Calculated properties

Crystal; Symmetry; System; Method; Remark; Energy of formation [eV/atom]; expt.
L12 hafnium trialuminide; -; -; PET-OMAD-S (machine-learned potential); -; -0.37; HfAl3 (I4/mmm): formation enthalpy = -148 kJ/mol, or -0.384 eV per atom (give or take 0.021, at 300 K, by direct drop calorimetry)
CuSnO2; P4mm, tetragonal; -; r2SCAN+D3(BJ); doubtful: it includes the strain energy of another functional's geometry; -0.86; -
La4ScAlLu2O12; Cm, monoclinic; -; SCAN; doubtful: it includes the strain energy of another functional's geometry; -3.74; -
ordered MoSe0.5Te1.5; Pm, monoclinic; 2D sheet, 1-layer slab; GGA-PBEsol; doubtful: it includes the strain energy of another functional's geometry; -0.28; -
ZrSnS2TeSe; -; 2D sheet; GGA-PBE; doubtful: it includes the strain energy of another functional's geometry; -0.77; -
VW3; Cmmm; -; r2SCAN+SOC; doubtful: it includes the strain energy of another functional's geometry; -0.05; -
Hf2P3I3; Pm, monoclinic; -; PBE+D3(BJ); -; -0.58; -
RuIr; R-3m; -; GGA-PBEsol; -; -0.01; -
KLiTaNbO6; F-43m, cubic; -; SevenNet-l3i5 (machine-learned potential); -; -2.49; -
CdBrI; P3m1, trigonal; 2D sheet, 1-layer slab; PET-OMAD-S (machine-learned potential); doubtful: it includes the strain energy of another functional's geometry; -0.83; -
Al2Cl5F; I4/mmm, tetragonal; -; vdW-DF-cx; doubtful: it includes the strain energy of another functional's geometry; -1.65; -
titanium dioxide; P6222, hexagonal; -; LAK; doubtful: it includes the strain energy of another functional's geometry; -3.24; TiO2 (rutile, P42/mnm): formation enthalpy = -218 kcal/mol, or -3.151 eV/atom (298 K)
MgGeBr6; R3, rhombohedral; 2D sheet, 1-layer slab; DFT-LDA; doubtful: it includes the strain energy of another functional's geometry; -1.11; -
Pd4Co2Si3; Amm2, orthorhombic; -; r²SCAN; doubtful: it includes the strain energy of another functional's geometry; -0.49; -
Fe5Ni2; C2/m, monoclinic; -; GGA-PBEsol; -; 0.07; -
AlInGa2S6; R3, rhombohedral; -; SCAN; doubtful: it includes the strain energy of another functional's geometry; -0.81; -
CaGa4; C2/m; -; PBEsol+D3; doubtful: it includes the strain energy of another functional's geometry; -0.42; -
ordered Sn0.4Ge0.2Si0.4; Imm2, orthorhombic; -; GGA-PBEsol; -; 0.12; -
InGa2Al3P6; Cm, monoclinic; -; MS2; doubtful: it includes the strain energy of another functional's geometry; -0.55; -
MgGa2SnN4; Pm, monoclinic; -; PBE+D3; doubtful: the cell isn't fully relaxed; -0.41; -
TaNb2CN2; Imm2, orthorhombic; -; GGA-PBE; -; -0.88; -
MgZn3Cd2O6; Cm; -; PBE+D3; -; -1.49; -
GeCSi6O16; P-4, tetragonal; -; SevenNet-0 (machine-learned potential); -; -2.43; -
ordered Al0.75Ga0.25As; P-43m, cubic; -; PBE+D3; -; -0.45; -
LaAu; Pm-3m, cubic; -; GGA-PBEsol; -; -0.72; -
TiGeO4; Cmmm, orthorhombic; -; vdW-DF-cx; doubtful: it includes the strain energy of another functional's geometry; -2.49; -
Al3GaSb2As2; Fmm2, orthorhombic; -; GGA-PBE; -; -0.27; -
ZrSn3S8; P2/m; sheet, 1 layer; PBE+D3(BJ); -; -0.72; -
PdNiIn3; P3m1, trigonal; -; GGA-PBEsol; -; -0.34; -
Al4PSbAs2; Pm, monoclinic; -; GGA-PBEsol; -; -0.36; -
Mn3Pt; P63/mmc, hexagonal; -; GGA-PBEsol; -; -0.24; -
AlIn2Ga9Se3S9; P31m; -; DFT-LDA; doubtful: it includes the strain energy of another functional's geometry; -0.70; -